Calculated properties

r2SCAN predicts that the (100) facet of In2Ga3As4Sb in I-4m2, tetragonal (film thickness 4.2 Å) has a specific surface energy of 0.47 J m-2.
HSE12s predicts that Ti3TaGe2Si6 in C222, orthorhombic has an average DOS within approximately ±0.4 eV of the Fermi level of 0.220 states/eV per atom.
HSE12 predicts that a nanosheet of ordered GeS0.5Se0.5 in P2_1/c, monoclinic (layer count 1) has a calculated band gap of 2.06 eV. When bulk GeS0.5Se0.5 (alloy, Pnma) is measured, the band gap is 1.28 eV (optical absorption).
PBEsol gives the (11-20) facet of RbSnInCl6 in P312, trigonal (film thickness 3.5 Å) an electron affinity of 3.62 eV.
WC predicts that the point defect O_F (site 1 of 3) in CuSiF6 (copper(II) hexafluorosilicate) in P-1, triclinic (16.7% O doping) has a total magnetization of the cell of 2 μB and a maximum atom-resolved spin moment of 0.785 μB.
PBEsol predicts that the point defect Al_Ga in Zr2PdNiCu2Ga2 in P-4m2, tetragonal (site fraction 1/8) has a substitution energy E_sub of -0.22 eV.
PET-OMat-S (machine-learned potential) gives the (110) facet of TaCoAl2 in P4/mmm, tetragonal (film thickness 8.0 Å) a specific surface energy of 1.96 J m-2.
PBEsol predicts that AgHg2InS4 in Cm, monoclinic has a calculated band gap of 0.00 eV.
optB88-vdW predicts that Re substituting for Sn in stannite Cu2ZnSnSe4 (1 in 5) (remark: doubtful: it includes the strain energy of another functional's geometry) has a substitution energy E_sub of 2.40 eV.
PBEsol+DMFT gives Ti3V2N4 in C2/m, monoclinic a largest persistent d-electron local moment in the paramagnet of 0.132 μB, a largest instantaneous d-shell magnetic moment of 1.804 μB and a mass enhancement m*/m of 1.239.
BEEF-vdW gives the (10-10) facet of Na3Ba3AsSb2 in P-62m, hexagonal (film thickness 14.4 Å) an electron affinity of 2.67 eV.
PBEsol predicts that the point defect V_Ga^× (4-fold site) in La2Ir4CuGa3 in P-4m2, tetragonal (simulation box of 30 atoms) has an average DOS within approximately ±0.4 eV of the Fermi level of 0.540 states/eV per atom.
HSE06 gives the (11-20) surface of KHS in R3m (12.3 Å film) a calculated band gap of 4.07 eV.
r2SCAN+D3(BJ) gives ZrTaNb4W2S16 in Amm2 a volume per atom of 19.5 Å³/atom.
HSE06 predicts that Al8As3PSb4 in C2, monoclinic has a harmonic average of the effective mass of holes over crystal directions of 0.286 m_0 and a mixing enthalpy with respect to I-42d Al2AsSb and I-42d Al2PSb of 1.377 meV atom⁻¹.
PET-OMat-S (machine-learned potential) gives the (100) facet of TaCo2Al5 in I4/mmm, tetragonal (film thickness 3.9 Å) a specific surface energy of 1.97 J m-2.
SOGGA predicts that the (11-20) facet of CsYCdBr6 in P312, trigonal (film thickness 3.6 Å) has an ionization potential of 6.38 eV.
r2SCAN+rVV10 gives Au2Cu2SnBi in I4mm a volume per atom of 18.8 Å³/atom.
MACE-MPA-0 (machine-learned potential) gives Na3Li2SbO5 in Cm, monoclinic a volume per atom of 12.6 Å³/atom.
EAM (force field) predicts that Ti2Co2Pd in P4/mbm, tetragonal has a lowest zone-center optical phonon frequency (negative if imaginary) of -49.01 cm-1.
r2SCAN predicts that the (010) surface of TaNbMo2 in Cmm2 (6.9 Å film) has a specific surface energy of 2.77 J m-2.
r2SCAN predicts that the point defect In_Pd in Ba4PdCuZn2 in P-6m2, hexagonal (site fraction 1/4) has an average DOS within approximately ±0.4 eV of the Fermi level of 0.824 states/eV per atom.
HSE06 predicts that the (110) surface of K2PdF4 in C2/m (5.0 Å film) has an ionization potential of 5.77 eV.
SevenNet-l3i5+D3(BJ) (machine-learned potential) gives TiO2 (titanium dioxide) in P6_3/mmc, hexagonal a heat of formation of -2.91 eV atom⁻¹. In the lab, TiO2 (phase not stated) shows a formation enthalpy of -944.7 kJ/mol (298 K).